As measured, NiCr2S4 (monoclinic, C2/m) has an ordered moment of 2 μB (for Cr, neutron diffraction). WC predicts that NiCr2S4 (I41/amd) (remark: doubtful) has a N(E) within ~0.4 eV of EF of 0.492 states/eV per atom, a spin polarization P close to the Fermi level of 61.15 % and a largest local spin magnetic moment μ_spin of 2.463 μB. TM gives SrFe2Se4 (I4/m) a N(E) within ~0.4 eV of EF of 0.478 states/eV per atom, a spin polarization P close to the Fermi level of 76.69 % and a largest local spin magnetic moment μ_spin of 2.653 μB. r²SCAN gives a sheet of GeSbTe3 a N(E) within ~0.4 eV of EF of 0.508 states/eV per atom. r²SCAN predicts that Pb substituting for Ti (next to 6 N) in Ti5Al2CN2 (R-3m) (1 in 20) has a N(E) within ~0.4 eV of EF of 0.431 states/eV per atom. HSE predicts that a neutral Ti vacancy defect (Vac_Ti) (site 2 of 2) in rhombohedral TiNbC (R3m, rhombohedral) (24-atom cell) has a N(E) within ~0.4 eV of EF of 0.424 states/eV per atom. DFT-LDA predicts that a neutral Cu interstitial in TlIrCrO6 (P312) (27-atom cell) has a N(E) within ~0.4 eV of EF of 0.603 states/eV per atom, a spin polarization P close to the Fermi level of 36.24 %, a total magnetization of the cell of 1.46 μB and a largest local spin magnetic moment μ_spin of 1.364 μB. v2-sregTM gives a neutral Al-on-Rh antisite in TiRh4Zn2Al (P4/mmm) (32-atom cell) a N(E) within ~0.4 eV of EF of 0.289 states/eV per atom. GGA-PBEsol gives a neutral Zn-on-Pt antisite (7-fold site) in Ba3Pt4Zn7 (P-1) (28-atom cell) a N(E) within ~0.4 eV of EF of 0.450 states/eV per atom. DFT-LDA predicts that W substituting for Ta in TaNbInC (P-6m2) (1 in 8) has a N(E) within ~0.4 eV of EF of 0.436 states/eV per atom. r²SCAN+SOC gives orthorhombic MgSc₄In₃ (Pmma, orthorhombic) a N(E) within ~0.4 eV of EF of 0.735 states/eV per atom. BEEF-vdW gives a neutral Ag vacancy (next to 9 Ag, 2 Ca and 1 Zn) in CaAg11Zn (P-1) (26-atom cell) a N(E) within ~0.4 eV of EF of 0.315 states/eV per atom. BEEF-vdW gives monoclinic Nb₂Mo₂S₇Se (Pm, monoclinic) a N(E) within ~0.4 eV of EF of 0.534 states/eV per atom. HSEsol gives neutral antisite Sc on the Sn sublattice (Sc_Sn) (5-fold site) in tetragonal Ba₂ScPd₄Sn₃ (P-4m2, tetragonal) (30-atom cell) a N(E) within ~0.4 eV of EF of 0.489 states/eV per atom. r²SCAN gives Ba on the Sr site (Ba_Sr) (site 1 of 2) in trigonal LiSr₃Ru₂O₉ (P-3, trigonal) (1 in 9) a N(E) within ~0.4 eV of EF of 0.574 states/eV per atom. r²SCAN predicts that Ag on the Au site (Ag_Au) in trigonal Ba₂Au (P-3m1, trigonal) (1 in 9) has a N(E) within ~0.4 eV of EF of 0.840 states/eV per atom. AM05 predicts that RhCu4 (I4/m) has a N(E) within ~0.4 eV of EF of 0.649 states/eV per atom. GGA-PBEsol gives orthorhombic PdAu₂Ag₅ (Pbam, orthorhombic) a N(E) within ~0.4 eV of EF of 0.288 states/eV per atom. GGA-PBEsol gives a neutral Ga vacancy defect (Vac_Ga) in tetragonal Sc₂Rh₄ZnGa (P4/mmm, tetragonal) (32-atom cell) a N(E) within ~0.4 eV of EF of 0.445 states/eV per atom. GGA-PBEsol predicts that Pb on the Nb site (Pb_Nb) in orthorhombic NbPdSi (Pnma, orthorhombic) (25% Pb) has a N(E) within ~0.4 eV of EF of 0.551 states/eV per atom. WC gives a neutral Sb vacancy defect (Vac_Sb) in tetragonal Au₅SiSb (P4/mmm, tetragonal) (28-atom cell) a N(E) within ~0.4 eV of EF of 0.309 states/eV per atom. GGA-PBEsol predicts that Na on the Sn site (Na_Sn) in hexagonal Cu₃Sn (P6₃/mmc, hexagonal) (1 in 6) has a N(E) within ~0.4 eV of EF of 0.277 states/eV per atom. HISS predicts that rhombohedral Y₈Si₃Te₃Se (R-3m, rhombohedral) has a N(E) within ~0.4 eV of EF of 0.299 states/eV per atom. r²SCAN+SOC predicts that Sr on the La site (Sr_La) in tetragonal LaYBi (I4/mmm, tetragonal) (1 in 10) has a N(E) within ~0.4 eV of EF of 0.893 states/eV per atom. HSE gives Cd on the Al site (Cd_Al) in hexagonal YPt₂Al₃ (P6/mmm, hexagonal) (1 in 18) a N(E) within ~0.4 eV of EF of 0.317 states/eV per atom. HSE predicts that neutral interstitial Co (Coᵢ) in cubic MgCo (Fd-3m, cubic) (24-atom cell) has a N(E) within ~0.4 eV of EF of 0.373 states/eV per atom, a spin polarization P close to the Fermi level of -27.92 %, a total magnetization of the cell of 24.47 μB and a largest local spin magnetic moment μ_spin of 2.196 μB. r²SCAN predicts that a neutral Zn vacancy defect (Vac_Zn) in orthorhombic MnZnSnSe₄ (Imma, orthorhombic) (28-atom cell) has a N(E) within ~0.4 eV of EF of 0.254 states/eV per atom, a spin polarization P close to the Fermi level of 74.59 %, a total magnetization of the cell of 17.73 μB and a largest local spin magnetic moment μ_spin of 4.336 μB. As measured, TiNbCN (alloy, Fm-3m) has a Young's modulus of 460 GPa (sound velocity) and a Poisson's ratio of 0.22 (sound velocity). GGA-PBEsol predicts that TiNbCN (C2/m) has a N(E) within ~0.4 eV of EF of 0.376 states/eV per atom, a G_VRH of 197.8 GPa, a Young's modulus (Voigt–Reuss–Hill average) of 487.3 GPa, a νH of 0.232, an isotropic aggregate VP of 9.144 km s⁻¹ and an aggregate shear-wave velocity VS of 5.402 km s⁻¹. optB88-vdW predicts that a neutral F vacancy defect (Vac_F) in tetragonal LaRhPF (P4/nmm, tetragonal) (32-atom cell) has a N(E) within ~0.4 eV of EF of 0.538 states/eV per atom. GGA-PBEsol predicts that monoclinic In₃SbTe₂ (C2/m, monoclinic) has a N(E) within ~0.4 eV of EF of 0.307 states/eV per atom. r²SCAN gives rhombohedral ordered Sn₀.₁₈₇₅Si₀.₃₁₂₅Ge₀.₅ (R3m, rhombohedral) a N(E) within ~0.4 eV of EF of 0.049 states/eV per atom. r²SCAN gives cubic WRhNi₄ (F-43m, cubic) a N(E) within ~0.4 eV of EF of 0.998 states/eV per atom. mBEEF predicts that Sr on the Ba site (Sr_Ba) in tetragonal Ba₃Mg₄Zn₄ (I-42m, tetragonal) (1 in 9) has a N(E) within ~0.4 eV of EF of 0.780 states/eV per atom.